Simulation summary

* In3Al2GaP6 (space group C2/m): r2SCAN meta-GGA volume 18.5 Å3/atom
* ordered Ba0.5Sr0.5Cu2 (space group Immm): HSE06 hybrid DFT (remark: without LO-TO splitting) ω_max(Γ) 153 cm^-1
* SnGeSi4 (space group P3m1), at 4 GPa: r2SCAN meta-GGA (V − V0)/V0 -4.460 %
* CaMgTi2O6 (space group R3): DFT (PBEsol) extraordinary minus ordinary refractive index -0.282
* A-type yttrium sesquioxide: DFT-LDA volume 12.8 Å3/atom; vs expt.: Y2O3 (Ia-3): volume 15.07 Å³/atom (298 K, diffraction)
* WPt3Zn2 (space group P4/mmm): r2SCAN meta-GGA lowest zone-centre optic mode frequency (negative when imaginary) 50.66 cm^-1
* SrGaSi (space group P-6m2): DFT (PBEsol) theoretical energy band gap 0.00 eV
* ordered Hg0.25Zn0.75S0.25Se0.75 (space group Cm): HSE06 hybrid DFT theoretical energy band gap 1.55 eV